First-principles data

Compound & Symmetry & Case & Theory & Remark & Result & experiment \\
\hline
tetragonal Y$_{2}$Al & I4/mcm & - & LDA & doubtful: it includes the strain energy of another functional's geometry & formation enthalpy -0.19 eV atom⁻¹ & - \\
Co2Ni3Ag & P4/mmm & -0.75% biaxial strain in the (001) plane & r²SCAN & - & net magnetization 0.99 μ_B/atom & - \\
rhombohedral LuCoH$_{6}$ & R-3m & biaxial ε$_{∥}$ = +2.25%, (0001) plane & HSE06 & - & theoretical bandgap 2.34 eV & - \\
Li3YSb2 & P-3m1 & - & mBEEF & - & formation enthalpy -0.92 eV atom⁻¹ & - \\
Fe4Al3 & I4/mmm & +4.5% uniaxial strain along [001] & PBEsol+DMFT & - & theoretical bandgap 0.00 eV & - \\
Ga2AlPSb2 & Imm2 & - & HSE06 & - & theoretical bandgap 1.24 eV & - \\
orthorhombic Ta$_{3}$PtB$_{4}$ & Pmmm & - & r2SCAN+SOC & - & density of states within about 0.2 eV of the Fermi energy 0.372 states/eV per atom & - \\
tetragonal Ti$_{4}$GaSi & I422 & - & PBEsol & - & ab-plane ρ × λ 15.73 10⁻¹⁶ Ω m²; ρλ along the c-axis 8.805 10⁻¹⁶ Ω m²; ν (Hill average) 0.242; longitudinal sound velocity v$_{l}$ (polycrystalline) 6.965 km/s; v$_{t}$ (polycrystal) 4.064 km/s; Debye temperature from elastic constants 537.0 K & - \\
orthorhombic Pd$_{5}$Mn & Cmmm & - & r²SCAN & - & net magnetization 0.95 μ_B/atom & - \\
orthorhombic KZrF$_{5}$ & Immm & - & PET-MAD-S 1.6 (machine-learned potential) & - & mean atomic volume 20.1 Å^3/atom & KZrF5 (P-1): volume 13.64 Å³/atom (293 K, diffraction) \\
monoclinic Mg$_{4}$AsPN$_{6}$ & Cm & - & LAK & - & theoretical lowest direct bandgap 4.594 eV & - \\
La2Cu & R-3m & - & LDA (VWN) & - & density of states within about 0.2 eV of the Fermi energy 1.457 states/eV per atom; mean magnitude of the group velocity on the Fermi surface 2.918 10⁵ m/s & - \\
trigonal Pd$_{2}$In$_{3}$ & P-3m1 & - & r²SCAN & - & mean atomic volume 20.0 Å^3/atom & - \\
tetragonal Ca$_{6}$MgCd$_{3}$Ga$_{2}$ & I4mm & - & LAK & doubtful: it includes the strain energy of another functional's geometry & formation enthalpy -0.33 eV atom⁻¹ & - \\
trigonal SrAl$_{2}$C$_{2}$ & P-3m1 & biaxial ε$_{∥}$ = +0.8%, (0001) plane & PET-OMat-S (machine-learned potential) & - & ΔE vs. the undeformed cell 1.567 meV atom⁻¹; average of the two in-plane principal stresses (tension taken as positive) 2.118 GPa & - \\
tetragonal IrPt$_{4}$ & I4/m & - & r²SCAN & - & mean atomic volume 15.1 Å^3/atom & - \\